Simulation summary

Compound  Space group  Case  Theory  Remark  Result  expt.
fluorite CaF2(111) slab  -  15.7 Å thick film  HSE06  -  computed band gap 8.6 eV  bulk CaF2 (Fm-3m): band gap 12.6 eV
ClCr2N(11-20) slab  P3m1, trigonal  4.7 Å thick film  PBEsol  doubtful  mean distance to the nearest neighbour 1.915 Å; distance between the film's outermost nuclei 5.279 Å; shortest distance between two atoms 1.775 Å  -
Pb2HfTiO6  P4mm  Ga substituting for Pb, 1 in 6  PBE  -  lattice constant a 5.659 Å; lattice constant c 4.363 Å; mean distance from the doped site to its 8 nearest neighbours 2.615 Å; change in volume per atom -0.432 %  -
BaO6SrTiZr  Pmm2, orthorhombic  -  PBEsol  -  volume 13 Å³ per atom  -
W3Mo2  Fmmm  (010) surface, 4.5 Å film  PBEsol  -  density of states within about 0.2 eV of the Fermi level 1.026 states/eV per atom  -
Ta5WNb2C6  Pm  -  PBE  -  volume 12 Å³ per atom  -
Al2NiTi(100) slab  I4/mmm, tetragonal  6.5 Å thick film  LDA  doubtful  net moment 0.1 μB per atom  -
MoTe4W  P-6m2, hexagonal  phosphorus atom occupying a tellurium lattice site (next to 3 Mo), 1/16 substitution  PBE  doubtful: the moment doesn't fit the electron count, so bands are partly filled on this k-mesh  net spin moment of the cell 0.654 μB; largest spin moment on one atom 0.171 μB  -
ε-FeSi  P213  (001) surface, 11.1 Å film  SevenNet-l3i5 (machine-learned potential)  -  surface energy 1.8 J/m²  -
wurtzite MgO(10-10) slab  -  5.7 Å thick film  SevenNet-l3i5 (machine-learned potential)  -  surface energy 1.2 J/m²  MgO (Fm-3m): surface energy 1.2 J/m² (experimental)
La2Sb  I4/mmm  (100) surface, 9.1 Å film  PBE  doubtful: it includes the strain energy of another functional's geometry  surface energy 0.9 J/m²  -
tetragonal HfO2  -  neutral lithium interstitial, O-rich case, periodic cell with 24 atoms  MACE-MPA-0 (machine-learned potential)  -  defect formation energy 0.6 eV  -
Ga2AlNAs2  Imm2  (010) surface, 7.7 Å film  MACE-MPA-0 (machine-learned potential)  -  surface energy 0.4 J/m²  -
AuLiTe4  P2/c  (010) surface, 8.8 Å film  PBEsol  -  mean distance to the nearest neighbour 2.676 Å; distance between the film's outermost nuclei 7.804 Å; shortest distance between two atoms 2.652 Å  -
CdMgO3Zn  P21, monoclinic  -  PBEsol  -  lattice constant a 3.366 Å; lattice constant b 5.200 Å; lattice constant c 9.128 Å  -
Se4TaW  P-6m2, hexagonal  indium atom occupying a tungsten lattice site, 1/4 substitution  PBE+D3(BJ)  -  density of states within about 0.4 eV of the Fermi level 0.622 states/eV per atom  -
Zr2TaC3  Immm  -  PBEsol  -  density 9.164 g/cm³; mean distance to the nearest neighbour 2.270 Å; lattice constant a 3.241 Å; lattice constant b 4.585 Å; lattice constant c 9.742 Å; mean distance from Ta to its 6 nearest neighbours 2.262 Å  -
CdSe(11-20) slab  P63/mmc, hexagonal  4.1 Å thick film  PBEsol  -  electron affinity 4.8 eV  CdSe (P63mc): electron affinity 4.95 eV (approximate value)
CaIPZn  R3m, rhombohedral  neutral phosphorus vacancy, 28-atom simulation cell, with respect to the elemental phases  LDA  doubtful: it includes the strain energy of another functional's geometry  defect formation energy 3.8 eV  -
ScCoSi  Fmmm  -  PBEsol  -  volume 14 Å³ per atom  -
Fe2P-type GePt2  -  -  PBEsol  -  volume 15 Å³ per atom  -
Al2In2OS5(100) slab  C2, monoclinic  9.1 Å thick film  PBE  -  electron affinity 4.7 eV  -
Al2Ga3InP6  P3m1, trigonal  neutral phosphorus vacancy (site 3 of 6), simulation box of 36 atoms  PBEsol+D3  -  computed gap between filled and empty levels 0.000 eV  -
Ba4Cl3I5  Pm, monoclinic  -  PET-OMAD-S (machine-learned potential)  doubtful: the cell and its end members may not have kept one structure  energy of mixing from BaCl2 and BaI2 in the Pnma structure 2.942 meV/atom  -
CdHg3SeSTe2  Cm  -  LDA  -  volume 30 Å³ per atom  -
MnSb2Si(11-20) slab  P3m1, trigonal  5.9 Å thick film  LDA  -  work function 4.7 eV  -
hexagonal La2O3  -  -  PET-OMAD-S (machine-learned potential)  doubtful: it relaxed to a cell whose proportions differ from the given one's by over 8%  volume 16 Å³ per atom  La2O3 (Ia-3): volume 18.62 Å³/atom (diffraction)
Cu2Mg Laves phase  -  neutral magnesium vacancy, simulation box of 24 atoms  r2SCAN  -  mean outward shift of the defect site's first shell of neighbours -0.012 Å; largest shift of a host atom 0.201 Å  -
Al2AsSb(11-20) slab  R3m, rhombohedral  4.2 Å thick film  PBEsol  -  computed smallest direct gap 1.763 eV  -
C2SiTa  P3m1, trigonal  neutral carbon vacancy (next to 4 Ta), simulation box of 32 atoms  PBE  -  density of states within about 0.4 eV of the Fermi level 0.262 states/eV per atom  -
C2PtRb2  P-3m1, trigonal  -  PBE  -  volume 27 Å³ per atom  volume 26.08 Å³/atom (diffraction)
Al5As3InP3(010) slab  Cm, monoclinic  12.0 Å thick film  LDA  -  ionization potential 5.5 eV  -